First-principles data

With r²SCAN, we obtain for KPrS2 (potassium praseodymium sulfide) in R-3m (-0.8% equibiaxial strain in (0001)) a net magnetic moment of 0.5 μB/atom.

Calculations on Zr2FeN (zirconium iron nitride) in P6_3/mmc with PBEsol yield a bulk modulus of 171 GPa.

Calculations on Ga2AlB2N5 in R3m with r²SCAN yield a volume of 9 Å³/atom.

With MACE-MPA-0 (machine-learned potential), we obtain for intermetallic CrNi3 in P6_3/mmc (remark: not the ground state) a formation energy of 0.0 eV/atom.

With HSE06+D3, we obtain for SnS2 in R-3m (-2.4% uniaxial strain along [1-100]) a volume of 23 Å³/atom.

With r²SCAN, we obtain for intermetallic CoNi3Cu4 in P-4m2 a volume of 11 Å³/atom.

With r²SCAN, we obtain for Ba3Ge4 (barium germanide) in Cmmm a volume of 32 Å³/atom. When it is measured, the volume is 31.12 Å³/atom (diffraction).

Calculations on FeSeO in P2_1/c (-2.4% equibiaxial strain in (100)) with HSE06 yield a calculated band gap of 3.0 eV.